Simulation summary

Crystal & Space group & Method & Remark & Computed band gap [eV] & measured \\
\hline
TlCl & Cmcm & rev-vdW-DF2 & - & 2.30 & TlCl (cubic, Pm-3m): band gap = 3.2 eV \\
Sm$_{3}$LiSiS$_{7}$ & P6$_{3}$, No. 173 & r2SCAN+rVV10 & 4f levels left out & 2.25 & - \\
dithallium tritelluride & Cc, No. 9 & HSE & - & 0.73 & Tl2Te3 (C2/c): band gap = 0.7 eV (single crystal, conductivity and Hall effect) \\
ordered Sr$_{0.75}$Ca$_{0.25}$Br$_{2}$ & Pm-3m, No. 221 & HSE & - & 5.11 & - \\
CaB$_{3}$C$_{3}$ & P-62m, No. 189 & GGA-PBEsol & - & 0.00 & - \\
Li$_{3}$Ge$_{4}$Cl$_{11}$ & P-1, No. 2 & r²SCAN & - & 2.99 & - \\
Pb$_{2}$RbBr$_{5}$ & I4/mcm, No. 140 & r2SCAN+rVV10 & - & 3.35 & optical gap = 3.47 eV (polarized optical absorption edge) \\
In$_{4}$Mg$_{5}$Li$_{6}$Cl$_{20}$ & I4/mmm, No. 139 & HSE & - & 4.53 & - \\
disodium peroxide & P6$_{3}$/mmc, No. 194 & HSE & - & 3.95 & - \\
ScPtGa5 & P4/mmm & r²SCAN & - & 0.00 & - \\
Cu6W5S10Br6 & Cm & HSE & - & 2.20 & - \\
Pb$_{2}$LiNaF$_{6}$ & R3, No. 146 & r²SCAN & - & 4.97 & - \\
disodium diselenide & P6$_{3}$/mmc, No. 194 & r2SCAN+rVV10 & - & 0.82 & - \\
Al$_{2}$CaP$_{2}$ & P6$_{3}$/mmc, No. 194 & DD-r2SCANH & - & 1.01 & - \\
CaGaBr3 & R-3 & vdW-DF3-opt2 & - & 3.16 & - \\
NaMoO3F & Pc & HSE & - & 4.47 & - \\
Na$_{7}$H$_{2}$P$_{3}$O$_{12}$ & Pc, No. 7 & HSE & - & 5.63 & - \\
Be$_{2}$Ni$_{3}$Si$_{2}$ & R-3m, No. 166 & r²SCAN & - & 0.00 & - \\
TlIF & C2/m, No. 12 & DD-r2SCANH with spin-orbit coupling & - & 3.64 & - \\
MgRb$_{2}$Cl$_{4}$ & I4/mmm, No. 139 & HSE & - & 6.37 & - \\
CaPbTi2O6 & Amm2 & r²SCAN & - & 2.73 & - \\
chalcopyrite silver aluminum disulfide & - & HSE06+D3 & - & 3.29 & band gap = 3.13 eV (single crystal, room-temperature gap) \\
indium(II) sulfide & Cmc2$_{1}$, No. 36 & HSE & - & 2.48 & InS (orthorhombic, Pnnm): band gap = 2.11 eV (single crystal, 10 K, optical absorption) \\
PdSrC$_{3}$ & P6/mmm, No. 191 & r²SCAN & - & 0.00 & - \\
VNbS$_{6}$ & P-1, No. 2 & HSE & - & 1.19 & - \\
SnHg$_{2}$F$_{6}$ & C2/m, No. 12 & HSE & - & 3.53 & - \\
hexagonal GaTe & P63/mmc & r2SCAN+D4 & - & 0.59 & GaTe (P63/mmc): smallest direct gap = 1.45 eV (film, optical transmission) \\
Cs3BO3 & Pbam & HSE & - & 4.03 & - \\
calcium metaniobate & P-3, No. 147 & HSE & - & 5.49 & - \\
Li$_{2}$KPS$_{4}$ & I-42m, No. 121 & DD-RSH-CAM & - & 4.64 & - \\
cesium hexabromotellurate & P-3m1, No. 164 & HSE06 with spin-orbit coupling & - & 2.43 & Cs2TeBr6 (Fm-3m): optical gap = 1.9 eV (powder, absorption edge) \\
NaAgH2S2 & P3m1 & r²SCAN & - & 1.37 & - \\